When Pt3Ga (I4/mcm) is calculated with r2SCAN, the volume is 15 A^3/atom. Experiment gives Pt3Ga (P4/mbm) a volume of 14.76 Å³/atom (diffraction).
When Y6ZnIn (I4/mmm) is calculated with r2SCAN, the volume is 29 A^3/atom.
We ran r²SCAN+rVV10 on KPbAcO3 (P21/m) and found that its volume is 20 A^3/atom.
We ran r2SCAN on V3Ru2Ga2 (R-3m) and found that its volume is 14 A^3/atom.
We ran r2SCAN on Mg6ZnIn (P-6m2) and found that its volume is 21 A^3/atom.
When ZrTiMn2 (P4/mmm) is calculated with r2SCAN, the volume is 17 A^3/atom.
When MgNi5As2 (Immm) is calculated with r2SCAN, the volume is 13 A^3/atom.
We ran r²SCAN+rVV10 on AgCu2I4 (P-42m) and found that its volume is 31 A^3/atom.
When LaAgAuIn (F-43m) is calculated with r2SCAN, the volume is 23 A^3/atom.
We ran r²SCAN+rVV10 on KCeSeS (R3m) and found that its volume is 30 A^3/atom.
We ran r²SCAN+rVV10 on Rb3PrEr2S6 (C2/m) and found that its volume is 27 A^3/atom.
We ran r2SCAN on Y6P2SeS3 (C2/m) and found that its volume is 22 A^3/atom.